Simulation summary

compound, symmetry, system, functional, remark, result, measured
HfTaNbN3, "P3m1, #156", -, GGA-PBEsol, -, density 12.72 g/cc; average nearest-neighbor distance 2.196 Å; cell parameter a 3.121 Å; cell parameter along the c axis 7.650 Å; mean distance between the hafnium site and the 6 closest atoms 2.217 Å, -
Cd3Zn2Te5, "I-4m2, #119", -, GGA-PBEsol, doubtful, static k value 12.1, -
Ce3Ni2B2N3, "I4/mmm, #139", "+1% (001) biaxial strain, out-of-plane dimension fixed", HSE, -, N(E) within ~0.2 eV of EF 0.548 states/eV per atom, -
C2Br3N, P21/c, at 1.5 GPa, rVV10, -, hole conductivity effective mass (directional harmonic mean) 2.093 m_e, -
rutile MoO2, P42/mnm, -, SCAN, -, V/N 11.4 Å3/atom, volume 11.02 Å³/atom (diffraction)
copper aluminum sulfide, "P42/m, #84", at the lattice parameters of CuAlSe2, PET-OMat-S (machine-learned potential), -, elastic stiffness coefficient c44 5.15 GPa; polycrystalline Poisson's ratio ν (Hill average) 0.037; longitudinal wave speed cL in a polycrystal 2.449 km s⁻¹; shear sound speed (polycrystalline) 1.698 km s⁻¹; θD from the mean sound velocity 182.0 K, -
MgSc2ZrO6, "R3, #146", -, SCAN, doubtful, hole conductivity effective mass (directional harmonic mean) 2.921 m_e, -
Ba2Ag4In3Ga, "P-4m2, #115", -, GGA-PBEsol, -, theoretical Eg 0.00 eV, -
Zr3Co3Zn2Hg, Amm2, "-4.5% biaxial strain in the (001) plane, other dimensions held", GGA-PBEsol, -, N(E) within ~0.4 eV of EF 0.785 states/eV per atom; DOS spin polarization near EF -1.39 %; largest atomic spin magnetic moment 0.182 Bohr magnetons; E_strained − E_unstrained 72.05 meV atom⁻¹; avg. in-plane stress (+ = tension) -18.50 GPa, -
K3BiAs6Se12, "P-3, #147", -, HSE, -, theoretical lowest direct bandgap 2.276 eV; hole conductivity effective mass (directional harmonic mean) 1.262 m_e, -
CaN6, "Fddd, #70", "-3.6% (100) biaxial strain, out-of-plane dimension fixed", LMBJ, -, electron effective mass 1.08 m_e, -
C3H5N9, "P-1, #2", at 3 gigapascals, HSE06+D3, -, theoretical lowest direct bandgap 4.470 eV, -
chalcopyrite cadmium tin arsenide, "I-42d, #122", -, sX-LDA, -, V/N 27.4 Å3/atom, -
SrCo2SiGe, "I4mm, #107", -, MACE-MPA-0 (machine-learned potential), -, VRH shear modulus G 41.78 GPa; modulus of elasticity (Hill average) 101.7 GPa; elastic stiffness coefficient c11 149.6 GPa; elastic stiffness coefficient c12 38.01 GPa; elastic stiffness coefficient c13 42.77 GPa; elastic stiffness coefficient c33 55.18 GPa, -
Sr4CaZn, "P4/mmm, #123", (001) in-plane biaxial strain of -1.2%, AM05, -, V/N 38.4 Å3/atom, -
MgHgPbSnTe4, "P2/m, #10", -, GGA-PBEsol, -, E_f -0.35 eV per atom, -
C4H5N2O3P, "P21/c, #14", -, AK13, -, electron effective mass 6.26 m_e, -
SnGe2Si5, "Pmm2, #25", -, HSE, -, theoretical lowest direct bandgap 0.959 eV, -
SrCaPtCuAl4, "C2, #5", C2 atomic arrangement, HSE, -, N(E) within ~0.4 eV of EF 0.353 states/eV per atom, -
zinc-blende MgSe, F-43m, -3% biaxial strain in the (001) plane, LDA, -, theoretical Eg 2.53 eV, "unstrained MgSe (zinc blende, F-43m): band gap 4.05 eV (300 K)"
Ba2HfNbO6, "Fm-3m, #225", (111) in-plane biaxial strain of +2%, PBEsol+DMFT, -, largest local d moment surviving at long times in the paramagnet 0.450 Bohr magnetons; largest instantaneous d-shell magnetic moment 1.483 Bohr magnetons; QP mass enhancement 1.514, -
PdPtTe4, "Pca21, #29", -, GGA-PBEsol, -, V/N 23.7 Å3/atom, -
lithium tantalate, "Pnma, #62", -, GGA-PBEsol, -, electron effective mass 1.00 m_e, -
MgHf2B6, "P6/mmm, #191", -, PET-OMat-S (machine-learned potential), -, V/N 9.9 Å3/atom, -